Simulation summary

compound	symmetry	system	functional	remark	result	experimental value
In₂NCl	No. 31	ultrathin sheet, thickness of 2 layers	DFT (LDA)	-	electron affinity 5.11 eV	-
Pd₃B(0 0 1)	No. 62	film 9.7 angstroms in thickness	DFT-PBE	-	WF 4.84 eV	-
Te₇Se₅	No. 1	-	PBE+D3(BJ)	-	bulk modulus B0 34 GPa	-
NaSbTe₂	No. 166	-	DFT (LDA)	-	theoretical energy band gap 0.65 eV	NaSbTe2 (alloy, Fm-3m): band gap 0.47 eV
lithium arsenide (Li₃As)	No. 191	neutral Va_{As} defect, 32-atom supercell, As-rich conditions	MACE-MPA-0+D3(BJ) (machine-learned potential)	-	ΔEf 3.55 eV	-
Pb₃C₂Ge	No. 156	-	DFT (LDA)	-	theoretical energy band gap 0.00 eV	-
tungsten diselenide (WSe₂)	-	neutral Va_{Se} defect in a sheet, 36-atom supercell, Se-rich conditions	DFT (r2SCAN)	doubtful: it includes the strain energy of another functional's geometry	ΔEf 2.95 eV	-
Fe₂CdBa₃O₆	No. 12	-	vdW-DF-cx	-	E_f -2.09 eV/atom	-
AlTa(112̄0)	No. 166	film 7.3 angstroms in thickness	DFT-PBE	-	surface energy γ 1.91 J/m^2	-
Ni2GeSi	Pmc21	(010) surface, 17.2 Å film	DFT-PBE	-	WF 4.33 eV	-
TiTaWN3	P3m1	neutral W-on-Ti antisite, 24-atom cell	DFT-PBEsol	-	density of electronic states g(E) within roughly 0.4 eV on either side of the Fermi level 0.203 states/eV per atom	-
AlInCdO₄	No. 74	neutral Va_{Al} defect, supercell size: 28 atoms	DFT-PBEsol	-	average nearest-neighbor outward relaxation at the defect site 0.340 Å; largest atomic shift in the host crystal 0.382 Å	-